r²SCAN+SOC run on SrCu₂Si [#194] finished: E_form = -0.32 eV atom⁻¹
optB88-vdW run on ordered ZrS₁.₅Te₀.₅ [#6] finished: D(E) averaged from about 0.2 eV below to about 0.2 eV above E_F = 0.121 states/eV per atom
hybrid DFT (HSE06) run on BeZnGe2P2As2 [P1] finished: E_form = -0.27 eV atom⁻¹
PET-OMat-S (machine-learned potential) run on Mg2AsN3 [Cmc21] finished: modulus of rigidity (Hill average) = 71.84 GPa, isotropic Young's modulus in the Voigt–Reuss–Hill (VRH) scheme = 181.2 GPa, ν_H = 0.261, polycrystalline longitudinal elastic wave velocity v_l = 7.750 km s⁻¹, transverse wave speed c_T in a polycrystalline solid = 4.408 km s⁻¹, θ_D from the mean sound velocity = 630.4 K
DFT (r2SCAN) run on SbRh₃ [#221], +1.2% isotropic strain within the (001) plane finished: volume = 15.3 Å^3/atom
DFT (r2SCAN) run on Sr₂Li₂CoO₂S₂ [#139], [001] axis strained uniaxially by +0.75% finished: D(E) averaged from about 0.2 eV below to about 0.2 eV above E_F = 0.223 states/eV per atom, spin polarisation near the Fermi level = -75.82 %, max. atomic spin moment m_s = 2.202 μB, strain energy per atom = 0.143 meV per atom, uniaxial stress (+ tensile, − compressive) = 0.609 GPa
optB88-vdW run on Pb₃GeSi₆ [#160] finished: D(E) averaged from about 0.2 eV below to about 0.2 eV above E_F = 0.145 states/eV per atom
DFT (r2SCAN) run on CaMg3Se4 [Cm], at 2 GPa finished: calculated band-gap energy = 2.50 eV
DFT (PBEsol) run on NbO-type WN, -2% isotropic strain within the (001) plane finished: bulk resistivity at room temperature = 14.5 uOhm cm
hybrid DFT (HSE06) run on ordered Cd₀.₇₅Hg₀.₂₅Te [#160], at 2 GPa finished: volume = 33.8 Å^3/atom
PET-OMAD-S (machine-learned potential) run on Ag₂AlBTe₂Se₂ [#5] finished: volume = 24.0 Å^3/atom
WC run on L12-ordered Ni₃Co finished: calculated band-gap energy = 0.00 eV
hybrid DFT (HSE06) run on NbW3Si8 [Pmmm] finished: D(E) averaged from about 0.4 eV below to about 0.4 eV above E_F = 0.179 states/eV per atom, modulus of rigidity (Hill average) = 185.7 GPa, isotropic Young's modulus in the Voigt–Reuss–Hill (VRH) scheme = 437.6 GPa, ν_H = 0.178, polycrystalline longitudinal elastic wave velocity v_l = 7.328 km s⁻¹, transverse wave speed c_T in a polycrystalline solid = 4.585 km s⁻¹
DD-r²SCANH run on cubic diamond (C), [111] axis strained uniaxially by -1.2% finished: calculated band-gap energy = 5.61 eV [experiment: unstrained C (diamond, Fd-3m): band gap = 5.5 eV (298 K)]
DFT (PBEsol) run on WTi₄C₅ [#87] finished: minimum optical phonon frequency ω_min at the Γ point (imaginary modes negative) = 194.7 1/cm, phonon-limited basal-plane resistivity at 300 K = 21.72 uOhm cm, phonon-limited electrical resistivity ρ_c at 300 K = 20.01 uOhm cm, dimensionless electron–phonon coupling λ_el-ph = 0.452, electronic mean free path ℓ at 300 K = 6.691 nm
DFT (r2SCAN) run on SrSn₂ [#164] finished: D(E) averaged from about 0.2 eV below to about 0.2 eV above E_F = 0.069 states/eV per atom, modulus of rigidity (Hill average) = 21.34 GPa, isotropic Young's modulus in the Voigt–Reuss–Hill (VRH) scheme = 54.03 GPa, elastic stiffness c11 = 78.85 GPa, elastic stiffness c12 = 29.03 GPa, elastic stiffness c13 = 23.98 GPa
PBEsol+DMFT run on Zr2TiO [C2/c] finished: maximum PM-phase persistent d-shell moment = 0.173 μB, largest instantaneous d-shell moment m_inst = 1.610 μB, mass enhancement factor = 1.143
DFT (PBEsol) run on MnZn₃Se₄ [#215] finished: calculated band-gap energy = 1.06 eV
rSCAN run on CdS [P3121] finished: volume = 21.8 Å^3/atom [experiment: CdS (F-43m): volume = 24.81 Å³/atom (diffraction)]
hybrid DFT (HSE06) run on Ti₄Rh₃Au₅ [#12] finished: volume = 15.7 Å^3/atom
DFT (r2SCAN) run on Mo2Ru [I4/mmm], on the lattice of Ta2Ru finished: D(E) averaged from about 0.2 eV below to about 0.2 eV above E_F = 1.223 states/eV per atom, Fermi-surface average of v_F = 4.042 10⁵ m/s, direction-averaged ω_p = 6.504 eV, in-plane Drude plasma frequency = 6.820 eV, intraband plasma energy for polarisation parallel to the c axis = 5.819 eV, mean ρ_0 × λ over crystal directions = 5.636 10⁻¹⁶ Ω m²
SOGGA11 run on TaMoNiAl [#216] finished: E_form = -0.21 eV atom⁻¹
r²SCAN+D3(BJ) run on Ga₄TeSeS₂ [#160] finished: crystallographic density D_x = 4.667 g/cm³, average nearest-neighbour interatomic distance = 2.428 Å, a-axis length = 3.756 Å, unit-cell edge length c = 48.02 Å, average Ga-site bond length (4 nearest neighbors) = 2.444 Å
TASK run on PF₅ [#194] finished: calculated minimum direct energy gap = 10.73 eV